Simulation summary

With r2SCAN, we obtain for orthorhombic AuLa₂ (001) (space group No. 62) (4.7 Å film) a theoretical band gap Eg of 0.00 eV.

With r2SCAN, we obtain for cubic FeAgCs₂Cl₆ (space group No. 225) (remark: not the ground state) a maximum site-projected spin moment of 4.035 μ_B. In the lab, FeAgCs2Cl6 (Fm-3m) shows an ordered moment of 3.5 μB (for Fe, 1.5 K, neutron powder diffraction).

With HSE06, we obtain for the (100) surface of FeHgO (space group C2/m) (4.3 Å film) (remark: doubtful: it includes the strain energy of another functional's geometry) a specific surface energy of 0.34 J m-2.

Calculations on a neutral Mg-on-Al antisite in MgLuAlO4 (space group R3m) (28-atom cell) with PBEsol+D3(BJ) yield a total spin moment per cell of 0.921 μ_B and a maximum site-projected spin moment of 0.069 μ_B.

With vdW-DF-cx, we obtain for orthorhombic MoTaSi (space group No. 46) a density of states within about 0.2 eV of the Fermi energy of 0.787 states/eV per atom.

With MACE-MPA-0 (machine-learned potential), we obtain for a neutral tantalum-on-rhodium antisite (TaRh) in hexagonal Rh₃Ta₄ (space group No. 191) (28-atom cell, Ta-rich) a formation enthalpy of -0.29 eV.

Calculations on tungsten incorporated on the niobium sublattice (WNb) in CuAu-type IrNb (12.5% W) with vdW-DF-cx yield a density of states within about 0.4 eV of the Fermi energy of 0.747 states/eV per atom.

With r2SCAN, we obtain for the (010) surface of In5AsSb4 (space group Cm) (9.1 Å film) a specific surface energy of 0.44 J m-2.